{"formula": "chalcopyrite-type ZnGeP₂", "case": "(001) plane strained biaxially by -1%", "measured": "unstrained ZnGeP2 (I-42d): volume = 20.05 Å³/atom (diffraction)", "xc": "PET-MAD-S 1.6 (machine-learned potential)", "mean atomic volume [Å^3/atom]": 19.8}
{"formula": "B2 AlNi", "sg": "Pm3̄m", "measured": "volume = 11.96 Å³/atom (diffraction)", "xc": "PBEsol", "mean atomic volume [Å^3/atom]": 11.8}
{"formula": "Cu₂SSe", "sg": "P3m1", "case": "(0001) plane strained biaxially by -0.75%", "xc": "PET-OMat-S (machine-learned potential)", "mean atomic volume [Å^3/atom]": 18.4}
{"formula": "GeSiO4", "sg": "C2", "case": "C2 order with 75% unlike pairs", "xc": "PBE", "mean atomic volume [Å^3/atom]": 16.2}
{"formula": "Cu2O", "sg": "Pn-3m", "measured": "volume = 12.96 Å³/atom (diffraction)", "xc": "PBE+D3", "mean atomic volume [Å^3/atom]": 12.9}
{"formula": "TaBiPb₂O₆", "sg": "P4/mmm", "xc": "PBE", "mean atomic volume [Å^3/atom]": 15.7}
{"formula": "SnHfO₄", "sg": "Cmmm", "xc": "CHGNet 0.3.0+D3(BJ) (machine-learned potential)", "mean atomic volume [Å^3/atom]": 12.5}
{"formula": "AlBiO₃", "sg": "R3m", "xc": "r2SCAN", "mean atomic volume [Å^3/atom]": 11.2}